Calculations on SrCaMg4Al4N8 (P1) with hybrid DFT (HSE06) yield a calculated band gap Eg of 3.52 eV.
Calculations on HfZr2S6 (P-3m1) with DFT (PBEsol) yield a formation energy from the elements of -1.39 eV atom⁻¹.
With MS0, we obtain for CaZrPI (R3m) (lattice fixed to that of SrZrPI) a mean Fermi velocity ⟨vF⟩ of 1.473 10⁵ m/s.
Calculations on FeN3O3Br (P63mc) (at 3 GPa) with rVV10 (remark: doubtful) yield a directional harmonic mean hole mass ⟨1/mh*⟩⁻¹ of 2.288 m₀.
With DFT (PBEsol), we obtain for Hf2RuPt3Si4 (P-4m2) (P = 15 GPa) a mean atomic volume of 14.7 Å3/atom.
With DFT (r2SCAN), we obtain for Sc4CPb2 (I4/mmm) a bulk modulus of 80 GPa.
With PET-MAD-S 1.6+D3(BJ) (machine-learned potential), we obtain for Hf2Pt2S3Se5 (P3m1) a mean atomic volume of 22.1 Å3/atom.
Calculations on Sr4PdAu3 (Pmm2) (under uniaxial strain of -0.75% in the [001] direction) with DFT (r2SCAN) yield a strain-induced change in total energy of 0.291 meV atom⁻¹ and an axial stress under uniaxial loading (tensile positive) of -0.389 GPa.
Calculations on MgBeZn2S4 (I-42m) with DFT (r2SCAN) yield a directional harmonic mean hole mass ⟨1/mh*⟩⁻¹ of 0.500 m₀.
Calculations on Na3SF (Pm-3m) with DFT (PBEsol) yield a mean atomic volume of 17.0 Å3/atom.
Calculations on CoSi4O10 (P4/ncc) with HSE06+D3 yield a lattice constant a of 7.218 angstrom, a cell length c of 15.31 angstrom, a theoretical density of 2.758 g/cm^3 and an avg. NN distance rNN of 1.620 angstrom.
Calculations on Ir7Ni (Fm-3m) (+3% uniaxial strain along [110]) with PET-OMat-S (machine-learned potential) yield a strain-induced change in total energy of 16.34 meV atom⁻¹ and an axial stress under uniaxial loading (tensile positive) of 11.83 GPa.
With DFT (PBEsol), we obtain for Nb3S (Pm-3n) a density of states within about 0.2 eV of the Fermi energy of 0.544 states/eV per atom.
With SevenNet-l3i5 (machine-learned potential), we obtain for LuPO4 (P4/nbm) a mean atomic volume of 10.5 Å3/atom. When LuPO4 (I41/amd) is measured, the volume is 11.40 Å³/atom (diffraction).
With DFT (LDA), we obtain for C4H5N3Se5 (P-1) a calculated minimum direct band gap of 1.167 eV.
Calculations on NpOSe (P4/nmm) (uniaxially strained by +2.4% along [100], zero transverse strain) with PBEsol+SOC yield a highest spin magnetic moment among all atomic sites of 2.814 μB and a largest orbital moment magnitude on any atom of 2.449 μB.